Computed values

Within PBE, ordered InAs0.5P0.5 (P-4m2) (remark: doubtful) is found to have a Hill shear modulus of 22.57 GPa, a polycrystalline Young's modulus (Hill) of 59.37 GPa, a Poisson's ratio (Voigt–Reuss–Hill average) of 0.316, a speed of sound (longitudinal, polycrystalline) of 4.103 km/s, a transverse elastic wave velocity in the polycrystal of 2.130 km/s and an elastic Debye temperature θ_D of 233.7 K.
Within PBEsol, titanium substituting for gallium (6-fold site) in inverse spinel MgGa2O4 (Imma) (1 in 8) is found to have a substitution energy E_sub of -2.10 eV.
A free-standing 2D crystal of TiS2 (P63/mmc) (4 layers) was studied in LDA, where its vacuum work function equals 6.31 eV.
the face-centered cubic Ac (110) surface (9.8 Å film) was studied in PBEsol, where its vacuum work function equals 2.82 eV.
Within SevenNet-l3i5 (machine-learned potential), a neutral oxygen vacancy in KPd2O3 (R-3m) (24-atom cell, from the pure elements) is found to have an energy of formation of 2.12 eV.
Within PBEsol, Ga substituting for Ge in GeSiO4 (P-421m) (1 in 4) is found to have a substitution energy E_sub of 1.18 eV.
YScGeSiO7 (P1) was studied in r²SCAN (remark: doubtful), where its hole effective mass (harmonic mean over directions) equals 2.295 m₀.
A (001)-cut slab of KI (about 10 Å thick, with Cs for the outermost K) was studied in PBE+D3(BJ), where its E_vac − E_VBM equals 4.47 eV.
Within PBE, P substituting for Se in wurtzite ZnSe (P63mc) (under +2% of biaxial strain in the (0001) plane, 1 in 18) is found to have a substitution energy E_sub of 1.92 eV.
Within LDA, a free-standing 2D crystal of VS2 (P-3m1) (4 layers) is found to have a D(E) averaged from about 0.2 eV below to about 0.2 eV above E_F of 0.640 states/eV per atom.
Within SevenNet-0 (machine-learned potential), a neutral oxygen vacancy (site 3 of 4) in CaZrNb2O8 (C2) (24-atom cell, from the pure elements) is found to have an energy of formation of 5.24 eV.
RhTe2 (Pnnm) was studied in PBEsol, where its unit-cell edge length a equals 5.410 Å, its length of lattice vector b equals 6.429 Å, its unit-cell parameter c equals 4.089 Å, its density equals 8.362 g/cm^3, its average nearest-neighbor distance ⟨d_NN⟩ equals 2.649 Å and its shortest nearest-neighbor distance equals 2.649 Å. In experiments on RhTe2 (pyrite, Pa-3), the density is 8.89 g/cm³ (polycrystal, X-ray density from lattice parameter).
Within PBEsol, a (110)-cut slab of SrCaPBr (about 9 Å thick (on the ordered crystal's own axes), with Mg for the outermost Ca) is found to have an average nearest-neighbor distance ⟨d_NN⟩ of 2.924 Å, a distance between the outermost atomic planes of 6.134 Å and a d_NN between a substituted site and the rest of the film of 2.923 Å.
the AgCuS (010) surface (Pnma) (5.9 Å film) was studied in PET-OMAD-S (machine-learned potential), where its E_surf equals 0.34 J/m2.
the AgCuCl2 (11-20) surface (P3m1) (3.9 Å film) was studied in HSEsol, where its E_vac − E_VBM equals 6.32 eV.
Within r²SCAN, the alpha-quartz GeO2 (0001) surface (P3221) (7.6 Å film) is found to have an electron affinity χ of 5.20 eV.
A neutral silicon-on-nickel antisite in fluorite-type NiSi2 (24-atom cell) was studied in PBEsol, where its mean outward relaxation of the nearest neighbours around the defect equals 0.078 Å and its max. displacement of host atoms equals 0.078 Å.
the pyrite-type PdSe2 (100) surface (6.2 Å film) was studied in PBEsol, where its E_surf equals 0.33 J/m2.
Within PBEsol, boron substituting for carbon in 211 MAX phase Nb2AlC (1 in 8) is found to have a D(E) averaged from about 0.4 eV below to about 0.4 eV above E_F of 0.359 states/eV per atom.
the ZnGeN2 (11-20) surface (R3m) (8.1 Å film) was studied in PBE, where its calculated band gap E_g equals 0.40 eV. When bulk ZnGeN2 (Pna21) is measured, the band gap is 3.2 eV (powder, diffuse reflectance at room temperature).
Within PBE, a neutral Ni vacancy in RuPd2NiGe2 (P-4m2) (24-atom cell) is found to have a D(E) averaged from about 0.4 eV below to about 0.4 eV above E_F of 0.532 states/eV per atom.
A neutral S-on-Se antisite in Ga4SeS3 (P3m1) (32-atom cell) was studied in PBE+D3(BJ), where its calculated max. energy gap near E_F equals 1.351 eV and its calculated ε(lowest unoccupied) − ε(highest occupied) equals 1.351 eV.
Within revPBE, ordered Al0.5Ga0.5P (P-4m2) is found to have a mixing energy relative to AlP and GaP in the F-43m structure of 2.126 meV atom⁻¹.
the TaWMo2 (010) surface (Cmm2) (9.1 Å film) was studied in r²SCAN, where its E_surf equals 3.04 J/m2.